We ran r2SCAN+D3(BJ) on CuF3 (C2/m) (remark: without LO-TO splitting) and found that its highest Γ-point phonon frequency is 518 cm⁻¹.
When La2SrTe2F4 (I4/mmm) is calculated with HSE (remark: without LO-TO splitting), the highest Γ-point phonon frequency is 357 cm⁻¹.
When In2BaH2 (P-3m1) is calculated with HSE (remark: without LO-TO splitting), the highest Γ-point phonon frequency is 1267 cm⁻¹.
When BiNiLa (F-43m) ([001]–[110] shear strain: +1.2%) is calculated with GGA-PBEsol (remark: without LO-TO splitting), the highest Γ-point phonon frequency is 143 cm⁻¹.
We ran GGA-PBEsol on InKS2 (R-3m) (remark: without LO-TO splitting) and found that its highest Γ-point phonon frequency is 281 cm⁻¹.
We ran DFT-LDA on RbMgSb (P4/nmm) (at 1 GPa) (remark: without LO-TO splitting) and found that its highest Γ-point phonon frequency is 271 cm⁻¹.
We ran r²SCAN on Co2B (dicobalt boride) (I4/mcm) ((001) in-plane biaxial strain of +1.6%, no out-of-plane cell relaxation) (remark: without LO-TO splitting) and found that its highest Γ-point phonon frequency is 495 cm⁻¹.
When TiBe5 (P6/mmm) is calculated with optPBE-vdW (remark: without LO-TO splitting), the highest Γ-point phonon frequency is 745 cm⁻¹.
When CuNiZr4 (P4/mmm) is calculated with GGA-PBEsol (remark: without LO-TO splitting), the highest Γ-point phonon frequency is 223 cm⁻¹.
When SnIn2Hf (I-4m2) is calculated with r²SCAN (remark: without LO-TO splitting), the highest Γ-point phonon frequency is 147 cm⁻¹.
When CaMo2O4 (I41/amd) (+3.6% uniaxial strain along [100]) is calculated with HSE (remark: without LO-TO splitting), the highest Γ-point phonon frequency is 592 cm⁻¹.
We ran SevenNet-0 (machine-learned potential) on Pt2CoSc3 (P4/mmm) (remark: without LO-TO splitting) and found that its highest Γ-point phonon frequency is 171 cm⁻¹.
When B3As2Sb (P3m1) is calculated with GGA-PBEsol (remark: without LO-TO splitting), the highest Γ-point phonon frequency is 693 cm⁻¹.
We ran r²SCAN on 6H-silicon carbide (P63mc) (ε_biax = +0.8% in the (0001) plane) (remark: without LO-TO splitting) and found that its highest Γ-point phonon frequency is 946 cm⁻¹. Experimentally, unstrained SiC (3C (zinc blende), F-43m) has a highest zone-centre phonon of 797.5 cm⁻¹ (292 K, FTIR reflectance).
We ran SevenNet-0 (machine-learned potential) on SnSi3Ge6 (Cm) (remark: without LO-TO splitting) and found that its highest Γ-point phonon frequency is 337 cm⁻¹.
We ran GGA-PBEsol on Mg2GeSiSb4 (I-4) (remark: without LO-TO splitting) and found that its highest Γ-point phonon frequency is 329 cm⁻¹.
When AlGaN2 (R-3m) (P = 9 GPa) is calculated with GGA-PBEsol (remark: without LO-TO splitting), the highest Γ-point phonon frequency is 786 cm⁻¹.
We ran WC on FeSi-type RuGe (-3% uniaxial deformation along [001]) (remark: without LO-TO splitting) and found that its highest Γ-point phonon frequency is 307 cm⁻¹.
We ran HSE06+D3 on β-InSe (P63/mmc) (+1% uniaxial strain along [11-20], other dimensions held) (remark: without LO-TO splitting) and found that its highest Γ-point phonon frequency is 228 cm⁻¹. Experimentally, unstrained InSe (P63/mmc) has a highest zone-centre phonon of 227 cm⁻¹ (micro-Raman at room temperature).
When In2Ag2MgSr (P-3m1) is calculated with PET-MAD-S 1.6 (machine-learned potential) (remark: without LO-TO splitting), the highest Γ-point phonon frequency is 175 cm⁻¹.
We ran r²SCAN on Al3GaN4 (R3m) (P = 4 GPa) (remark: without LO-TO splitting) and found that its highest Γ-point phonon frequency is 862 cm⁻¹.
When PtCoSi (F-43m) is calculated with DFT-LDA (remark: without LO-TO splitting), the highest Γ-point phonon frequency is 398 cm⁻¹.
When BiAuOTe (Cmme) (P = 3 GPa) is calculated with PET-MAD-S 1.6 (machine-learned potential) (remark: without LO-TO splitting), the highest Γ-point phonon frequency is 387 cm⁻¹.
When PdCaO3 (C2/m) is calculated with GGA-PBEsol (remark: without LO-TO splitting), the highest Γ-point phonon frequency is 629 cm⁻¹.
When α-germanium monotelluride (+0.5% uniaxial deformation along [1-100]) is calculated with GGA-PBEsol (remark: without LO-TO splitting), the highest Γ-point phonon frequency is 119 cm⁻¹. As measured, unstrained GeTe (rhombohedral ferroelectric, R3m) has a highest zone-centre phonon of 127 cm⁻¹ (Raman scattering).
When NiHg (Pm-3m) (at the lattice parameters of AuNi) is calculated with DFT-LDA (remark: without LO-TO splitting), the highest Γ-point phonon frequency is 235 cm⁻¹.
We ran MACE-MPA-0 (machine-learned potential) on AuRuZrSc (P4mm) (remark: without LO-TO splitting) and found that its highest Γ-point phonon frequency is 228 cm⁻¹.
We ran GGA-PBEsol on Mg3Cd3S2Se4 (P3m1) (remark: without LO-TO splitting) and found that its highest Γ-point phonon frequency is 325 cm⁻¹.
We ran GGA-PBEsol on Al5C3N (P63mc) (ε_biax = +1% in the (0001) plane) (remark: without LO-TO splitting) and found that its highest Γ-point phonon frequency is 864 cm⁻¹. In the lab, unstrained Al5C3N (P63mc) shows a highest zone-centre phonon of 855 cm⁻¹ (powder, Raman backscattering).
We ran r²SCAN on In2Al2AsBi3 (P3m1) (at the lattice parameters of In2Al2AsSb3) (remark: without LO-TO splitting) and found that its highest Γ-point phonon frequency is 362 cm⁻¹.
When Al2RuNb (P4/mmm) is calculated with GGA-PBEsol (remark: without LO-TO splitting), the highest Γ-point phonon frequency is 365 cm⁻¹.
When Cd3Au2 (P-3m1) is calculated with r²SCAN (remark: without LO-TO splitting), the highest Γ-point phonon frequency is 150 cm⁻¹.